Calculated properties

1. Hg3CdBe3S7 in R3m, -0.5% [0001] uniaxial strain: PBEsol directionally averaged hole effective mass (harmonic mean) 0.235 mₑ, energy difference ΔE with respect to the unstrained lattice 0.202 meV per atom, uniaxial stress (tension positive) -0.603 GPa
2. PtS in P4_2/m, +2% isotropic strain within the (100) plane: mBJ theoretical direct band gap 0.342 eV; vs experiment: unstrained PtS (P42/mmc): band gap = 0.64 eV (thermal gap)
3. Ni3Co6MoTi2 in R3m: SevenNet-l3i5 (machine-learned potential) lowest zone-centre optic mode frequency (negative when imaginary) 86.83 cm^-1
4. CO2 in P4_2/mnm, at p = 2 GPa: GLLB-SC theoretical direct band gap 11.43 eV
5. VAg2BaTeS2Se in P1: LDA DOS within ~0.2 eV of EF 0.430 states/eV per atom, spin polarization near EF 99.42 %, maximum local spin moment 1.074 μB
6. SrCu2GeSb2 in P-3m1: PET-MAD-S 1.6 (machine-learned potential) (remark: without LO-TO splitting) top zone-centre optical mode 154 cm^-1
7. NpP in Pm-3m: rVV10 volume per atom 20.2 Å³/atom
8. Ru2Nb in P6_3/mmc: r2SCAN theoretical electronic band gap 0.00 eV
9. CoNi5 in C2/m: PBEsol cell parameter a 4.240 angstrom, unit-cell parameter b 7.339 angstrom, unit-cell parameter c 4.242 angstrom, ρ 9.410 g/cm³, average nearest-neighbor distance 2.440 angstrom, β (conventional cell) 109.6 °
10. CdSiO3 in Pnma: HSE06 theoretical direct band gap 4.388 eV; vs experiment: CdSiO3 (P21/c): band gap = 5.1 eV (powder, 10 K, synchrotron UV-VUV luminescence excitation edge)
11. WAlInO6 in P-31c, +2.4% (11-20) biaxial strain, out-of-plane dimension fixed: PBEsol average electron effective mass 0.85 mₑ
12. CsCu2P in I41/amd, at 1 GPa: GLLB-SC average electron effective mass 0.51 mₑ